DFT results

FeAsO4 (C2221) by r2SCAN+U → volume 16 Å³ per atom [experiment: FeAsO4 (P21/c): volume = 12.36 Å³/atom (diffraction)]
KZnSb (P-6m2) by HSE06 → calculated band gap 1.2 eV